Computed values

Cs$_2$F$_6$InNa double perovskite | LDA+U | G$_H$: 27.88 GPa | modulus of elasticity (Hill average): 71.23 GPa | C11: 97.41 GPa | C12: 31.33 GPa | C44: 24.89 GPa
full-Heusler Co$_2$MnSn, +1% uniaxial deformation along [110] | PBEsol | crystal density: 9.388 g/cm3 | average nearest-neighbor distance ⟨d$_{NN}$⟩: 2.549 Å | minimum first-shell distance around Mn: 2.548 Å | longest Mn–X distance (X = first-shell neighbor): 2.569 Å | average transverse strain: -0.294 %
orthorhombic Bi$_2$S$_2$Se (Pnnm) | TASK | directionally averaged hole effective mass (harmonic mean): 0.248 mₑ
monoclinic CGe$_3$Si$_2$ (Cm), -2% (001) biaxial strain | r2SCAN | cell volume per atom: 17 A^3/atom
Ni3AuIn2 (P6/mmm) | PBEsol | cell volume per atom: 16 A^3/atom
ScAg3As2O8 (C2/m), +1.6% biaxial strain in the (100) plane | r2SCAN | strain energy per atom: 2.267 meV atom⁻¹ | half-trace of the in-plane stress tensor (compression negative): 1.928 GPa
monoclinic AgCu (P2$_1$/m) | r2SCAN+rVV10 | DOS within ~0.2 eV of E$_F$: 0.300 states/eV per atom
orthorhombic CuIrNi$_5$Pd (Immm) | MACE-MPA-0 (machine-learned potential) | bulk modulus B: 209 GPa
rhombohedral Br$_6$PdSr (R$\bar{3}$), +2% uniaxial deformation along [1$\bar{1}$00] | HSE06 | cell volume per atom: 31 A^3/atom
TiMnCrO6 (P312) | HSE06 (remark: not the ground state) | magnetic moment: 0.6 μB per atom
Pt2NiRu3 (R3m) | rMGGAC | DOS within ~0.2 eV of E$_F$: 1.214 states/eV per atom
BaMn3O4 (Cmmm) | PBEsol+DMFT | long-time d-shell moment in the paramagnet (maximum over sites): 4.783 Bohr magnetons | largest instantaneous d-shell magnetic moment: 4.805 Bohr magnetons
ClScTe, freestanding sheet | r2SCAN | mean in-plane stiffness (2D Young's modulus): 41.84 N/m
monoclinic Cu$_2$HgSSe$_3$Si (Cm) | LC-ωPBE | theoretical bandgap: 5.6 eV
RbHg2GaTe4 (I222), on the lattice of RbHg2InTe4 | r2SCAN | electron effective mass m*: 0.24 mₑ
ZnGa2SnO6 (R3) | PBEsol | electron effective mass m*: 0.20 mₑ
trigonal Ag$_2$CuIn$_3$ (P3m1) | OFR2 (remark: doubtful: it includes the strain energy of another functional's geometry) | formation energy from the elements: 0.1 eV atom⁻¹
body-centered tetragonal niobium(IV) oxide (I4$_1$/a) | rev-vdW-DF2 | cell volume per atom: 12 A^3/atom; vs lab value: volume = 11.71 Å³/atom (diffraction)
tetragonal AgAl$_3$Ba$_2$Tl$_4$ (P$\bar{4}$m2) | HSEsol | cell volume per atom: 27 A^3/atom
TaIrCo4 (F-43m), -1.5% biaxial strain in the (001) plane | HSE06 | DOS within ~0.2 eV of E$_F$: 0.363 states/eV per atom | near-E$_F$ spin polarization: -69.91 % | maximum atom-resolved spin moment: 2.084 Bohr magnetons
In2Ga5P6Sb (R3m), +2.25% biaxial strain in the (0001) plane, other dimensions held | HSE06 | theoretical bandgap: 0.6 eV
cubic thallium hexachlorostannate (Fm$\bar{3}$m), -1.5% (001) biaxial strain | LDA | electron effective mass m*: 0.34 mₑ
monoclinic GeS$_2$Se$_2$Sn (Cm) | LDA (remark: doubtful) | electron effective mass m*: 0.35 mₑ
cubic BaLu$_2$O$_4$ (Fd$\bar{3}$m) | PBEsol | formation energy from the elements: -3.3 eV atom⁻¹